Calculated properties

formula & symmetry & case & theory & volume [Å³/atom] & expt. \\
\hline
Na$_4$AuTlSn$_3$ & Cc, #9 & - & DFT-PBE & 30 & - \\
TiWB$_3$ & Cmcm, #63 & - & DFT-PBE & 9 & - \\
Co$_3$Ru & P6$_3$/mmc, #194 & - & DFT-r2SCAN & 12 & - \\
Zr5TiAl2 & I4/mmm & - & DFT-r2SCAN & 20 & - \\
Nb$_2$Rh$_6$B & I4/mmm, #139 & - & DFT-r2SCAN & 14 & - \\
MnZn$_2$As$_2$ & P$\bar{3}$m1, #164 & - & DFT-r2SCAN & 19 & - \\
CoFeO(AsO$_4$) & C2/c, #15 & - & r²SCAN+U & 12 & - \\
LiAu$_3$As$_2$ & Cm, #8 & no spin & DFT-r2SCAN & 23 & - \\
RbYO$_2$ & R$\bar{3}$m, #166 & - & DFT-r2SCAN & 17 & - \\
Cr2XeF10 & P-1 & - & r²SCAN+U+rVV10 & 14 & - \\
VPd$_2$Be$_2$ & P4mm, #99 & - & DFT-r2SCAN & 12 & - \\
BaSi & Cmcm, #63 & - & DFT-PBE & 32 & volume 30.97 Å³/atom (diffraction) \\
Pt$_5$In$_4$Al$_2$ & P3m1, #156 & - & DFT-r2SCAN & 18 & - \\
Ba2Sr2P2Te & R-3m & - & r²SCAN+rVV10 & 37 & - \\
Rb$_2$PtP$_2$ & Cmcm, #63 & - & DFT-PBE & 30 & - \\
LiNi$_2$In & Fm$\bar{3}$m, #225 & - & DFT-r2SCAN & 13 & - \\
BeHF & Cmcm, #63 & - & r²SCAN+rVV10 & 10 & - \\
FeOF & Pca2$_1$, #29 & - & r²SCAN+rVV10 & 11 & - \\
AlZr$_4$RuI$_4$ & P$\bar{3}$m1, #164 & - & rev-vdW-DF2 & 27 & - \\
ZnTe & - & - & DFT-PBE & 30 & volume 28.08 Å³/atom (diffraction) \\
NbMn2B4 & Immm & - & DFT-r2SCAN & 9 & - \\
MnMoO$_4$ & I4$_1$/a, #88 & - & PBE+U & 12 & MnMoO4 (C2/m): volume 14.23 Å³/atom (diffraction) \\
Zr$_5$GaGe$_3$ & P6$_3$/mcm, #193 & - & DFT-r2SCAN & 19 & - \\
Li3SF & Pm-3m & - & DFT-r2SCAN & 11 & - \\